Simulation summary

## stannite Cu2CdSiTe4 (space group I-42m), +1.5% biaxial strain in the (001) plane
B3LYP+SOC results
computed E$_{g}$: 1.05 eV

## Nb$_{3}$Pd$_{2}$ (space group I4/mmm)
HSEsol results
computed E$_{g}$: 0.00 eV

## Ag$_{3}$TiF$_{7}$ (space group R3m), +2% strain along the [11-20] axis, no transverse cell relaxation
DFT-r2SCAN results
computed E$_{g}$: 1.96 eV

## SiGe (space group P6$_{3}$/mmc)
DFT-PBEsol results
computed E$_{g}$: 0.00 eV
experimental value: Si0.5Ge0.5 (alloy, amorphous): optical gap = 1.43 eV (film, hydrogenated a-Si,Ge:H, about 50 at.% Ge, magnetron sputtered, Tauc plot)

## rock-salt ScS (space group Fm-3m), -2.25% strain applied along the [001] axis
LAK results
computed E$_{g}$: 0.00 eV
experimental value: unstrained ScS (Fm-3m): band gap = 0 eV (metallic, no gap)

## VRuCoSi$_{3}$ (space group R3m), +2% (0001) biaxial strain, out-of-plane dimension fixed
r2SCAN+rVV10 results
computed E$_{g}$: 0.00 eV

## MgCd$_{2}$S$_{2}$Te (space group Imm2)
PBE0 results
computed E$_{g}$: 2.70 eV

## YGaN$_{2}$ (space group P-4m2)
GLLB-SC results
computed E$_{g}$: 1.55 eV